Calculated properties

Formula & Space group & Case & Theory & Calculated band gap [eV] & expt. \\
\hline
WO$_{2}$ (tungsten dioxide) & - & 2D slab, untwisted bilayer, O facing a hollow of the other layer & rev-vdW-DF2 & 1.2 & - \\
Zn$_{3}$Mg$_{3}$SSe$_{5}$ & #8 & superlattice period 1 + 1 & GGA-PBE & 1.6 & - \\
Si (silicon) & - & 2D slab, untwisted bilayer, Si facing a hollow of the other layer & HSE06 & 0.0 & - \\
In2GaAlAs2P2 & Pmm2 & 3 + 3 superlattice & PBE+D3 & 0.8 & - \\
ordered InSb$_{0.5}$As$_{0.5}$ & #156 & superlattice period 1 + 1 & PBEsol0 & 0.6 & InSb0.5As0.5 (alloy, zinc blende, F-43m): band gap = 0.11 eV (film, 5 K, magneto-infrared transmission) \\
sinoite (disilicon dinitride oxide) & - & - & r²SCAN & 5.7 & - \\
NiPtCoMn & #47 & - & LDA & 0.0 & - \\
bulk Janus 3R-MoSSe & - & - & HSEsol & 1.2 & MoSSe (P3m1): optical gap = 1.68 eV (film, 1 layer, photoluminescence) \\
NiPdSiGe & #4 & superlattice period 2 + 2 & GGA-PBEsol & 0.0 & - \\
MoSeTe & - & 2D slab, double layer, interlayer rotation 180°, Te at the Mo top site & HSE06@PBE & 1.2 & - \\
MoSe$_{2}$ (molybdenum diselenide) & - & 2D slab, double layer, interlayer rotation 180°, Se at the Mo top site & PBE+D2 & 1.1 & - \\
MoTe$_{2}$ (molybdenum ditelluride) & - & 2D slab, double layer, interlayer rotation 180°, Te at the Mo top site & HSE06@PBE & 1.4 & - \\